Simulation summary

In the lab, Sr(N3)2 (Fddd) shows a formation enthalpy of 1.7 kcal/mol. Sr(N3)2 (Fddd, orthorhombic) was studied in r2SCANh, where its formation energy equals -0.2 eV per atom. Within r2SCAN+rVV10, KTP-type RbTiO(AsO4) is found to have a cohesive energy of 5.27 eV per atom. BaMgF4 (Cmc21) was studied in DFT (PBEsol), where its formation energy equals -3.7 eV per atom. As measured, CdSiO3 (P21/c) has a band gap of 5.1 eV (powder, 10 K, synchrotron UV-VUV luminescence excitation edge). CdSiO3 (P21/c) was studied in PBE0, where its calculated minimum direct band gap equals 5.21 eV. Within DFT (r2SCAN), chalcopyrite CuGaS2 is found to have a cohesive energy of 3.87 eV per atom. As measured, PtS2 (P-3m1) has a formation enthalpy of -108.8 kJ/mol. 1T-PtS2 (P-3m1, trigonal) was studied in r2SCAN, corrected for spin-orbit coupling, where its formation energy equals -0.5 eV per atom. Cs2AgF4 (Cmce, orthorhombic) was studied in r2SCAN+D4, where its formation energy equals -2.3 eV per atom. When NaClO3 (P213) is measured, the bulk modulus is 25.89 GPa (cubic, 298 K, adiabatic, from single-crystal constants, resonance). Within vdW-DF2, cubic NaClO3 is found to have a bulk elastic modulus of 30 GPa. Within DFT (PBEsol), monoclinic MgWO4 is found to have an elastic stiffness constant C33 of 280 GPa, an elastic stiffness constant C44 of 74.0 GPa and an elastic stiffness constant C66 of 44.4 GPa. Measurements on BaMnO3 (P63mc) find a highest zone-centre phonon of 660 cm⁻¹ (single crystal, 295 K, Raman). BaMnO3 (P6_3mc, hexagonal) was studied in rVV10 (remark: without LO-TO splitting), where its highest phonon wavenumber at q = 0 (without LO–TO splitting) equals 636 cm-1. In experiments on RhGe (Pnma), a = 5.704, b = 3.215, c = 6.504 Å (orthorhombic MnP-type, Pnma setting, single crystal X-ray diffraction, on the paper's own axes). Within optB86b-vdW, MnP-type RhGe is found to have a lattice parameter a of 5.686 Å, a b lattice parameter of 3.309 Å and a unit-cell edge length c of 6.440 Å. Experimentally, SbTeI (phase not stated) has an optical gap of 1.28 eV (in the basal plane, E perpendicular to c). SbTeI (C2/m, monoclinic) was studied in BLYP (remark: it relaxed far from the starting structure), where its calculated energy gap equals 1.1 eV. Within B3LYP, quartz-type GaAsO4 is found to have a calculated minimum direct band gap of 5.56 eV. Nd2Ti2O7 (P21) was studied in DFT (PBEsol) (remark: of the electrons alone, at long wavelengths), where its n equals 2.37 and its optical anisotropy Δn equals 0.115. Experiment gives PbCO3 (Pnma) a formation enthalpy of -699.1 kJ/mol (orthorhombic, 298 K). aragonite-type PbCO3 was studied in r2SCAN+rVV10, where its formation energy equals -1.5 eV per atom. As measured, Na2Mg(CO3)2 (R-3) has a bulk modulus of 68.6 GPa (single crystal, synchrotron single-crystal XRD in a diamond-anvil cell). Na2Mg(CO3)2 (R-3) was studied in DFT (PBE), where its bulk elastic modulus equals 62 GPa. half-Heusler ErPdBi was studied in optB88-vdW, where its elastic stiffness constant C33 equals 130 GPa, its elastic stiffness constant C44 equals 39.2 GPa and its elastic stiffness constant C66 equals 39.2 GPa. Mn3B4 (Immm, orthorhombic) was studied in PBE0, where its net magnetization equals 0.0 Bohr magnetons per atom. In the lab, K3B6O10Br (R3m) shows a = 10.115, c = 8.859 Å (single crystal). Within rVV10, K3B6O10Br (R3m, rhombohedral) is found to have a lattice parameter a of 10.178 Å and a unit-cell edge length c of 8.833 Å. Re2C (P6_3/mmc, hexagonal) was studied in PBE0, where its volume per atom equals 11 Å³/atom. Within revTPSS, RuO2 (Pa-3, cubic) is found to have a spin moment of ruthenium of 0.00 μ_B. As measured, Zn2MoO4(SeO3) (P21) has a volume of 13.87 Å³/atom (293 K, diffraction). Zn2MoO4(SeO3) (P21) was studied in BEEF-vdW, where its volume per atom equals 15 Å³/atom. Experiment gives Li2B4O7 (I41cd) an optical gap of 7.3 eV (absorption edge). Within B3LYP, Li2B4O7 (I41cd) is found to have a calculated minimum direct band gap of 7.69 eV. When K2Cd(CN)4 (Fd-3m) is measured, the volume is 24.06 Å³/atom (diffraction). Within r2SCANh, cyanospinel K2Cd(CN)4 is found to have a volume per atom of 24 Å³/atom.